First-principles data

DFT-HSE06 run on LuHSe in P-6m2 finished: theoretical E_gap = 2.17 eV
DFT-HSE06 run on PtSe2 in P-3m1 finished: theoretical E_gap = 0.85 eV [measured: PtSe2 (1T, P-3m1): band gap 0.62 eV (film, bilayer, scanning tunneling spectroscopy)]
DFT-HSE06 run on Pb2ZrTiO6 in R3m finished: theoretical E_gap = 3.82 eV
r2SCANh run on Hf2SnO6 in Pbcn finished: theoretical E_gap = 5.56 eV
DFT-HSE06 run on Tl2LuF5 in Cmcm finished: theoretical E_gap = 4.52 eV
DFT-r2SCAN run on Mg2VF6 in P4_2/mnm finished: theoretical E_gap = 2.30 eV
r2SCAN+rVV10 run on Li2PbF6 in R-3 finished: theoretical E_gap = 3.83 eV
r2SCAN+D4 run on Si2Br5 in P-1 finished: theoretical E_gap = 2.93 eV
DFT-HSE06 run on IrSbAs in P2_1/c finished: theoretical E_gap = 1.31 eV [measured: IrSbAs (phase not stated): band gap 0.4 eV (ceramic, thermal gap, approximate, from data up to 800 K, resistivity vs temperature)]
DFT-r2SCAN run on LuMn2Rh4Sn in P4/mmm finished: theoretical E_gap = 0.00 eV
r2SCAN+rVV10 run on LiInSi2Se6 in I-42d finished: theoretical E_gap = 1.91 eV
DD-r2SCANH with spin-orbit coupling run on CsBaSb in P4/nmm finished: theoretical E_gap = 2.09 eV
DFT-HSE06 run on Bi3O3(OH)Cl2 in P1 finished: theoretical E_gap = 3.99 eV
DFT-HSE06 run on RuAsTe in P2_1/c finished: theoretical E_gap = 1.64 eV
DFT-HSE06 run on LuY2O4I in P4/mmm finished: theoretical E_gap = 2.87 eV
r2SCAN+D4 run on Zn3MoN4 in Pmn2_1 finished: theoretical E_gap = 2.47 eV
DFT-r2SCAN run on BaCaTi2N4 in P4/nmm finished: theoretical E_gap = 1.03 eV
r2SCANh run on LaThN2Cl in P3m1 finished: theoretical E_gap = 2.55 eV
r2SCAN+rVV10 run on SnICl in Pnma finished: theoretical E_gap = 2.72 eV
DFT-HSE06 run on RbBa2Nb3O10 in Amm2 finished: theoretical E_gap = 2.84 eV
r2SCAN+U run on MgMoO3(SeO3) in P6_3 finished: theoretical E_gap = 3.10 eV
DFT-HSE06 run on PbSnBr4 in Pmc2_1 finished: theoretical E_gap = 3.47 eV
DFT-PBE run on BiNbO3Se in P2_1/m finished: theoretical E_gap = 1.65 eV
DFT-r2SCAN run on Mn3Ni12Rh8B6 in Fm-3m finished: theoretical E_gap = 0.00 eV
an optimally tuned hybrid with spin-orbit coupling run on LiInP2Se6 in P-31c finished: theoretical E_gap = 2.54 eV
DFT-HSE06 run on RbBi2F7 in C2 finished: theoretical E_gap = 6.53 eV
HSE06+D3 run on Bi2Ge2TeSe4 in P-3m1 finished: theoretical E_gap = 0.82 eV
DFT-HSE06 run on MgMoO4 in F-43m finished: theoretical E_gap = 6.10 eV [measured: MgMoO4 (C2/m): optical gap 4.97 eV (the energy at which the edge's Urbach tails converge, from 100 to 500 K, by optical absorption, on a single crystal)]
DFT-r2SCAN run on BaV(BO3)2 in R-3 finished: theoretical E_gap = 0.57 eV
DFT-r2SCAN run on Ti5VSb2 in P-4m2 finished: theoretical E_gap = 0.00 eV
DFT-HSE06 run on Rb3As7 in Cm finished: theoretical E_gap = 2.05 eV
DFT-PBE run on MnAlSi in P4/mmm finished: theoretical E_gap = 0.00 eV